Calculated properties

Within PBE, monoclinic In₅Ag₄Sn₃ in Cm, #8 is found to have a mean atomic volume of 24 Å3/atom.
tetragonal Al₄As₃PO₁₆ in I4̄, #82 was studied in PBE+D3, where its mean atomic volume equals 15 Å3/atom.
Within MACE-MPA-0 (machine-learned potential), tetragonal ordered TlBr₀.₅Cl₀.₅ in P4/mmm, #123 is found to have a mean atomic volume of 37 Å3/atom.
Within PBE, rhombohedral ordered SnS₁.₅Se₀.₅ in R3̄m, #166 is found to have a mean atomic volume of 26 Å3/atom.
monoclinic ordered CdAs₁.₅P₀.₅ in C2, #5 was studied in r2SCAN, where its mean atomic volume equals 25 Å3/atom.
Within PET-OMat-S (machine-learned potential), monoclinic ordered Cd₀.₇₅Zn₀.₂₅Se in Pc, #7 is found to have a mean atomic volume of 28 Å3/atom.
monoclinic Sc₂GaInO₆ in Cm, #8 was studied in PBE, where its mean atomic volume equals 12 Å3/atom.
Within PBEsol, wurtzite Si₀.₅Ge₀.₅ in P6₃mc, #186 is found to have a mean atomic volume of 21 Å3/atom.
orthorhombic MgGeP₂ in Pna2₁, #33 was studied in PET-MAD-S 1.6 (machine-learned potential), where its mean atomic volume equals 22 Å3/atom.
trigonal MoSTe in P3̄m1, #164 was studied in LDA, where its mean atomic volume equals 20 Å3/atom.
Ga4As3P in P-43m was studied in GFN1-xTB (tight binding), where its mean atomic volume equals 24 Å3/atom.
Within rigid-ion Morse (force field), body-centered tetragonal ZnO is found to have a mean atomic volume of 12 Å3/atom. Experimentally, ZnO (P63mc) has a volume of 11.80 Å³/atom (diffraction).
Within r2SCAN, trigonal Al₆P₂NAs₃ in P31m, #157 is found to have a mean atomic volume of 19 Å3/atom.
monoclinic NbAl₃Hf₂C₆ in C2, #5 was studied in MACE-MPA-0 (machine-learned potential), where its mean atomic volume equals 11 Å3/atom.
Within PET-MAD-S 1.6 (machine-learned potential), rhombohedral CsICl₂ in R3̄m, #166 is found to have a mean atomic volume of 36 Å3/atom. In the lab, it shows a volume of 35.27 Å³/atom (diffraction).
Within PBE, tetragonal ordered InP₀.₅As₀.₅ in P4̄m2, #115 is found to have a mean atomic volume of 28 Å3/atom.
orthorhombic Au₂SrGe₂ in Fmmm, #69 was studied in PET-MAD-S 1.6 (machine-learned potential), where its mean atomic volume equals 21 Å3/atom. Experiment gives Au2SrGe2 (I4/mmm) a volume of 21.05 Å³/atom (diffraction).
monoclinic Cd₄Se₂TeS in Pm, #6 was studied in Stillinger-Weber (force field), where its mean atomic volume equals 28 Å3/atom.
Within EAM (force field), tetragonal AlPt in P4/mmm, #123 (remark: doubtful: it relaxed to a cell whose proportions differ from the given one's by over 8%) is found to have a mean atomic volume of 16 Å3/atom.
Within MACE-MPA-0 (machine-learned potential), In2Ga3AlAs6 in Cm is found to have a mean atomic volume of 26 Å3/atom.
orthorhombic Cd₂ZnMgO₄ in Amm2, #38 was studied in PBEsol, where its mean atomic volume equals 14 Å3/atom.
monoclinic BiCdO₂Cl in P2₁/m, #11 was studied in MACE-MPA-0+D3(BJ) (machine-learned potential), where its mean atomic volume equals 19 Å3/atom. In experiments on it, the volume is 18.65 Å³/atom (293 K, diffraction).
triclinic Li₄C₂S₅O in P1, #1 was studied in PBE, where its mean atomic volume equals 19 Å3/atom.
Within PET-MAD-S 1.6 (machine-learned potential), orthorhombic Ga₃AlAs₂P₂ in Cmm2, #35 is found to have a mean atomic volume of 22 Å3/atom.